Calculated properties

- Ti4AuAg (P4/mmm, tetragonal): EAM (force field) (remark: doubtful: it relaxed to a cell whose proportions differ from the given one's by over 8%) wavenumber of the lowest-lying optical phonon at the Brillouin zone centre (negative if imaginary) 52.32 cm^-1
- Pb2SnF8 (C2/m, monoclinic): PBEsol me* 0.93 m_0
- NbIrSi (F-43m, cubic): rSCAN V/N 17 Å³/atom [experiment: NbIrSi (Pnma): volume 14.76 Å³/atom (diffraction)]
- CaY2Cu2Au (I4mm), on the lattice of CaY2Pt2Au: PBEsol (remark: without LO-TO splitting) highest phonon wavenumber at q = 0 (without LO–TO splitting) 204 cm^-1
- BaRh2GeAs (I4mm, tetragonal), +1.5% (001) biaxial strain: HSE06 computed energy band gap 0.0 eV
- IrPdCuAl (F-43m), -0.5% uniaxial strain along [110]: r²SCAN density 12.14 g/cm^3, mean nearest-neighbour distance 2.581 angstrom, shortest Cu–X distance (X in the first shell) 2.582 angstrom, longest Cu bond length in the first coordination shell 2.589 angstrom, average transverse strain 0.169 %
- Ni2SnO4 (Fd-3m, cubic), using the Ni2GeO4 cell parameters: PBEsol (remark: without LO-TO splitting) highest phonon wavenumber at q = 0 (without LO–TO splitting) 715 cm^-1
- RbLiCdO2 (C2/m, monoclinic), +3% (001) biaxial strain: r²SCAN (remark: without LO-TO splitting) highest phonon wavenumber at q = 0 (without LO–TO splitting) 484 cm^-1